Simulation summary

Within hybrid DFT (HSE06), SnRhTe (P21/c, no. 14) (-3% biaxial strain parallel to (010)) is found to have a volume of 21.2 Å3/atom.
In experiments on C7H8Cl2O4 (C2) at ambient pressure, the volume is 11.42 Å³/atom (100 K, diffraction). Within r²SCAN+D3(BJ), C7H8Cl2O4 (C2, no. 5) (at 4 GPa) is found to have a volume of 9.2 Å3/atom.
Within rev-vdW-DF2, Sn2NbS2Se4 (P3m1, no. 156) (+2.4% biaxial strain parallel to (0001)) is found to have a volume of 23.7 Å3/atom.
C6Cl4S4 (P21/c, no. 14) was studied in r²SCAN+D3(BJ), where its volume equals 20.0 Å3/atom.
Within hybrid DFT (HSE06), MoCa2SeO8 (I-4, no. 82) is found to have a volume of 12.8 Å3/atom.
Within DFT (r2SCAN), PbZn4S3Se2 (I4mm) is found to have a volume of 20.7 Å3/atom.
Within DFT (PBEsol), Ni2Pd2TiZr2As4 (Pm, no. 6) (-3% biaxial strain parallel to (001)) is found to have a volume of 15.7 Å3/atom.
Within SevenNet-l3i5 (machine-learned potential), Lu2SSe2 (C2/m, no. 12) (C2/m ordered phase) is found to have a volume of 26.8 Å3/atom.
Zn3Cd4MgS8 (P3m1, no. 156) (-0.8% axial strain in the [0001] direction) was studied in MACE-MPA-0 (machine-learned potential), where its volume equals 23.5 Å3/atom.
Within PET-MAD-S 1.6 (machine-learned potential), SnCs2Cl2At2 (I4/mmm, no. 139) is found to have a volume of 44.0 Å3/atom.
Within DFT (PBEsol), Zr3TaSn2 (P-3m1) is found to have a volume of 20.7 Å3/atom.
calcium astatide (P-3m1, no. 164) was studied in r²SCAN+D3(BJ), where its volume equals 43.6 Å3/atom.
Within PET-OMat-S+D3(BJ) (machine-learned potential), AlBrI2 (P-1, no. 2) (at 8 GPa) is found to have a volume of 26.4 Å3/atom.
CoHfGe (Pnma, no. 62) was studied in DFT (r2SCAN), where its volume equals 14.9 Å3/atom.
MgFe2MnN (P4/mmm, no. 123) (+1% biaxial strain parallel to (001)) was studied in DFT (r2SCAN) (remark: doubtful: it relaxed to a cell whose proportions differ from the given one's by over 8%), where its volume equals 12.2 Å3/atom.
Within r²SCAN+D3(BJ), Hf2TaSe6 (R-3) (+1.6% biaxial strain in the (0001) plane) is found to have a volume of 24.5 Å3/atom.
Within r²SCAN+D3(BJ), WMo3SSe7 (Pm) is found to have a volume of 20.2 Å3/atom.
Within DFT (PBEsol), NiPd3Fe4 (I4/mmm, no. 139) is found to have a volume of 12.6 Å3/atom.
Within DFT (r2SCAN), lanthanum tungsten nitride (C2/m, no. 12) is found to have a volume of 16.0 Å3/atom.
In experiments on Na3AlF6 (P21/c) at ambient pressure, the volume is 11.79 Å³/atom (295 K, diffraction). trisodium hexafluoroaluminate (I4/mmm, no. 139) (at 15 GPa) was studied in hybrid DFT (HSE06), where its volume equals 11.7 Å3/atom.
AlMg3Pd4 (P4/mmm, no. 123) (P4/mmm ordered phase, 50% dissimilar pairs) was studied in SevenNet-0 (machine-learned potential), where its volume equals 15.7 Å3/atom.
CuNb2 (P63/mmc, no. 194) was studied in DFT (PBEsol), where its volume equals 15.6 Å3/atom.
Experimentally, Fe2N (P-31m) has a volume of 9.75 Å³/atom (diffraction). Within DFT (PBEsol), diiron nitride (P-31m, no. 162) is found to have a volume of 9.0 Å3/atom.
Experimentally, NiSi (Pnma) has a volume of 12.10 Å³/atom (diffraction). nickel monosilicide (Pmmm, no. 47) was studied in SevenNet-l3i5 (machine-learned potential), where its volume equals 11.1 Å3/atom.
Measurements on C5H10N2O6 (P21) find a volume of 9.01 Å³/atom (80 K, diffraction). Within CHGNet 0.3.0+D3(BJ) (machine-learned potential), C5H10N2O6 (P21) (remark: doubtful: it relaxed to a cell whose proportions differ from the given one's by over 8%) is found to have a volume of 8.6 Å3/atom.
Ag2EuGeSi (I4mm, no. 107) was studied in MS-PBEl, where its volume equals 19.7 Å3/atom.
Lu3Si (Pm-3m, no. 221) was studied in DFT (PBEsol), where its volume equals 22.0 Å3/atom.
Measurements on PbHfO3 (Pbam) find a volume of 13.97 Å³/atom (diffraction). Within DFT (PBEsol), PbHfO3 (P4mm) is found to have a volume of 14.0 Å3/atom.
Within DFT (PBEsol), SnHgPb3S5 (R3m, no. 160) is found to have a volume of 24.2 Å3/atom.
CoNiCu3 (Cm) was studied in EAM (force field), where its volume equals 11.5 Å3/atom.
PtFe3Hf4 (P4/mmm, no. 123) was studied in hybrid DFT (HSE06), where its volume equals 16.1 Å3/atom.
Within rev-vdW-DF2, Ga8TeSe4S3 (P3m1, no. 156) (at 4 GPa) is found to have a volume of 22.1 Å3/atom.